Computed values

cubic ReO3 (under 10 GPa) was studied in PBEsol, where its ħω_p (directional average) equals 5.901 eV and its ρ_0λ averaged over transport directions equals 12.86 10⁻¹⁶ Ω m². Experimentally, ReO3 (Pm-3m) at ambient pressure has a plasma energy of 5.5 eV. Ta2AsP (space group Imm2) (uniaxial strain ε = +4.5% along [010]) was studied in rev-vdW-DF2, where its cell volume per atom equals 17 Å3/atom. Within PBE, a sheet of WMoO6 (uniaxially strained by +1.5% along a shortest lattice vector, transverse dimensions unchanged) is found to have a directional harmonic mean hole mass ⟨1/m_h*⟩⁻¹ of 1.229 mₑ, a strain energy of 1.609 meV per atom and a 2D uniaxial stress σ (positive in tension) of 2.521 N/m. Within vdW-DF-cx, Ti2VSnSe8 (space group P-3m1) (keeping the Hf2VSnSe8 lattice) is found to have an electronic density of states near the Fermi level (within about 0.4 eV) of 0.452 states/eV per atom, a spin polarization P close to the Fermi level of 39.79 % and a largest on-site spin moment of 1.371 Bohr magnetons. Within PBEsol, CoFe2Pt (space group P4/mmm) (keeping the RuFe2Pt lattice) is found to have an electronic density of states near the Fermi level (within about 0.4 eV) of 1.090 states/eV per atom and a largest on-site spin moment of 2.773 Bohr magnetons. HfMoN2 (space group P-3m1) was studied in r2SCAN, where its electronic density of states near the Fermi level (within about 0.2 eV) equals 0.310 states/eV per atom. Within PBE, CdZn5O6 (space group Cm) (uniaxial strain ε = -1% along [100]) is found to have a unit-cell parameter a of 12.16 Å, a unit-cell parameter b of 3.343 Å, a lattice constant c of 7.974 Å, a crystal density of 5.666 g/cc, a mean nearest-neighbour (NN) spacing of 2.013 Å and a d_min(O–first shell) of 1.972 Å. Within HSE06@PBE, CdAl2Te4 (space group I-4) (at 4 GPa) is found to have a theoretical E_gap of 2.0 eV. Within PBE+D3, InBNP (space group P3m1) is found to have an E_form of -0.2 eV/atom. Within PBE+D4, Rb2CaH2Cl2 (space group P4/mmm) is found to have an E_form of -1.3 eV/atom. Within EAM (force field), WAl5 (space group P6322) (uniaxial strain ε = +1.6% along [0001]) is found to have a strain energy of 1.144 meV per atom and a tension-positive uniaxial stress of 1.334 GPa. Al3SbAs2 (space group P3m1) (+6.75% shear strain between [11-20] and [1-100]) was studied in PBEsol, where its strain energy equals 13.53 meV per atom and its shear stress equals 2.571 GPa. Within PBEsol, Pb3Ti2SnO9 (space group P4mm) (biaxially strained by -1.5% in the (001) plane) is found to have a unit-cell parameter a of 3.883 Å, a lattice constant c of 13.08 Å, a crystal density of 8.252 g/cc, a mean nearest-neighbour (NN) spacing of 2.031 Å, a d_min(Sn–first shell) of 1.968 Å and a maximum distance from Sn to its first-shell neighbors of 2.033 Å. BC2N (space group P2221) (+2% uniaxial strain along [001], other dimensions held) was studied in PBEsol, where its theoretical E_gap equals 2.1 eV. In the lab, unstrained BC2N (phase not stated) shows a band gap of 2.0 eV. Within PBEsol, Y3ScIn4Ga4N12 (space group P3m1) is found to have a Θ_D (elastic) of 441.6 K. rock-salt NaI (-4.5% uniaxial deformation along [111], cell otherwise fixed) was studied in PBE+D3, where its theoretical direct gap E_g,dir equals 3.925 eV. As measured, unstrained NaI (Fm-3m) has a band gap of 5.8 eV. Within MEAM (force field), beta-CoAl (uniaxial strain ε = +1.5% along [001]) is found to have a lowest Γ-point phonon frequency excluding acoustic modes (imaginary reported as negative) of 291.0 cm⁻¹. Within PBE+U, Na14MnFeO9 (space group P3) is found to have a largest on-site spin moment of 4.520 Bohr magnetons. Within PBEsol, a sheet of HfZrSn2Se8 (biaxial in-plane strain ε = -1.5%) (remark: doubtful) is found to have an electronic density of states near the Fermi level (within about 0.2 eV) of 0.188 states/eV per atom. InAlAsP (space group Pmm2) (under biaxial strain of -3% in the (001) plane, other dimensions fixed) was studied in PET-MAD-S 1.6 (machine-learned potential), where its strain energy equals 21.75 meV per atom and its mean in-plane normal stress in the tension-positive convention equals -5.082 GPa. LiInTe2 (space group Fd-3m) was studied in PBEsol, where its B_0 equals 36 GPa. Mg3STe2 (space group P3m1) was studied in PET-OMAD-S+D3(BJ) (machine-learned potential), where its polycrystalline shear modulus in the Voigt-Reuss-Hill approximation equals 11.75 GPa, its E_VRH equals 32.30 GPa, its elastic stiffness coefficient c11 equals 62.93 GPa, its elastic stiffness coefficient c12 equals 34.95 GPa, its elastic stiffness coefficient c13 equals 30.72 GPa and its elastic stiffness coefficient c33 equals 68.99 GPa. Within PET-OMat-S+D3(BJ) (machine-learned potential), Zr2Sn2S7Se (space group P3m1) is found to have a cell volume per atom of 23 Å3/atom. Within PET-MAD-S 1.6 (machine-learned potential), paraelectric LiNbO3 (space group R-3c) is found to have a cell volume per atom of 11 Å3/atom. Experimentally, it has a volume of 10.29 Å³/atom (diffraction).